Compound & Symmetry & observed & Method & Volume by the RPA [Å³ per atom] \\
\hline
ScPO4·2H2O & P21/c & volume = 10.27 Å³/atom (293 K, diffraction) & the RPA on the volume (on r²SCAN's orbitals) & 10.32 \\
hexagonal rubidium lithium molybdate & P6_3 & - & the RPA on the volume (on r²SCAN's orbitals) & 17.80 \\
rhombohedral TlYS2 & R-3m & - & the RPA on the volume (on r²SCAN's orbitals) & 25.73 \\
rhombohedral KNa4Cl5 & R-3m & - & the RPA on the volume (on PBEsol's orbitals) & 23.29 \\
orthorhombic Th2PdSi3 & Fmmm & - & the RPA on the volume (on r²SCAN's orbitals) & 20.63 \\
monoclinic yttrium oxyhydroxide & P2_1/m & - & the RPA on the volume (on r²SCAN's orbitals) & 11.00 \\
tetragonal GaZrNbO6 & P4_2nm & - & the RPA on the volume (on r²SCAN's orbitals) & 11.52 \\
monoclinic Na2ZnO2 & P2_1/c & - & the RPA on the volume (on PBEsol's orbitals) & 13.13 \\
tetragonal dinickel boride & I4/mcm & volume = 8.82 Å³/atom (diffraction) & the RPA on the volume (on r²SCAN's orbitals) & 8.81 \\
cubic Mg3HgTe4 & P-43m & - & the RPA on the volume (on r²SCAN's orbitals) & 33.62 \\
tetragonal SrMn2As2 & I4/mmm & - & the RPA on the volume (on r²SCAN's orbitals) & 21.95 \\
orthorhombic Th3OsC3 & Cmcm & - & the RPA on the volume (on r²SCAN's orbitals) & 18.36 \\